Computed values

Q: What does HSE06 give for IrSc2Ni3Ba6O18 (space group No. 166)?
A: The volume is 13.1 Å³/atom.

Task: estimate the r²SCAN+rVV10 result for R-niobia.
Answer: volume 13.9 Å³/atom
Experiment gives it a volume of 14.64 Å³/atom (diffraction).